DFT results

Task: estimate the rVV10 result for C50H48N6O2 [P-1] (remark: doubtful).
Answer: mean electron mass 1.48 electron masses

Q: What does vdW-DF2 give for GaSc$_4$SeS$_2$ [P2/m]?
A: The volume is 20.7 Å³ per atom.

Q: What does r²SCAN give for Al$_3$Zn$_3$Mn$_2$ [Pmmm]?
A: The net moment is 0.72 μB per atom.

Q: What does WC give for NbFeLaBaO$_6$ [I-4]?
A: The density of states within about 0.2 eV of the Fermi level is 0.347 states/eV per atom, the spin polarisation near the Fermi level is -100 % and the largest spin moment on one atom is 3.526 μB.

Q: What does LDA give for HfSi3S8 [C2/m]?
A: The calculated band gap is 0.20 eV.

Q: What does HSE06 give for anticotunnite Mg$_2$Ge (-0.8% equibiaxial strain in (001))?
A: The density of states within about 0.4 eV of the Fermi level is 0.127 states/eV per atom.

Q: What does EV93 give for AgLi$_2$F$_3$ [P-3m1] (under 1.5 GPa)?
A: The onset of strong absorption (10 per μm) is 4.164 eV, the reflectance at 589 nm is 7.103 %, the refractive index at 589 nm is 1.727, the extinction coefficient at 589 nm is 0.000, the refractive index at 193 nm is 1.563 and the extinction coefficient at 193 nm is 0.664.

Task: estimate the r2SCAN+rVV10 result for SnGeS$_3$ [P2$_1$/c].
Answer: lattice constant a 7.287 Å, lattice constant b 10.12 Å, lattice constant c 6.854 Å, density 3.916 g/cm³, mean distance to the nearest neighbour 2.296 Å and β of the conventional cell 105.1 °
Experiment gives it b = 10.22, c = 6.873 Å (on the paper's own axes) and a density of 3.879 g/cm³ (monoclinic, calculated from X-ray cell).